Simulation summary

Task: estimate the HSE06@PBE result for a free-standing 2D crystal of 2H-MoTe2 (thickness of 3 layers).
Answer: CBM depth below vacuum 3.59 eV
Experimentally, MoTe2 (P63/mmc) has an electron affinity of 4.14 eV (film, 5.6 nm, UPS valence edge combined with the Tauc gap).